{"formula": "rhombohedral Al-W compound Al2W5", "sg": "R-3m", "xc": "r²SCAN", "volume [Å³/atom]": 15.6}
{"formula": "hexagonal molybdenum(IV) selenide", "sg": "P63mc", "xc": "rVV10", "volume [Å³/atom]": 21.0}
{"formula": "MgCd5Te6", "sg": "R3", "xc": "r²SCAN", "volume [Å³/atom]": 35.0}
{"formula": "tetragonal BaCu2BP", "sg": "I4mm", "xc": "HSE06", "volume [Å³/atom]": 17.8}
{"formula": "monoclinic silicon monophosphide", "sg": "C2/m", "case": "+3% uniaxial strain along [010]", "xc": "HSE06+D3(BJ)", "volume [Å³/atom]": 19.2, "measured": "unstrained SiP (Cmc21): volume = 20.64 Å³/atom (293 K, diffraction)"}
{"formula": "Sc5Ga3N8", "sg": "R-3m", "xc": "PBEsol", "volume [Å³/atom]": 10.5}
{"formula": "monoclinic strontium titanium oxide", "sg": "P21/m", "xc": "r²SCAN", "volume [Å³/atom]": 16.3, "measured": "SrTiO3 (Pm-3m): volume = 11.91 Å³/atom (diffraction)"}
{"formula": "tetragonal indium bismuth antimonide In4BiSb3", "sg": "I4mm", "xc": "LDA", "volume [Å³/atom]": 27.4}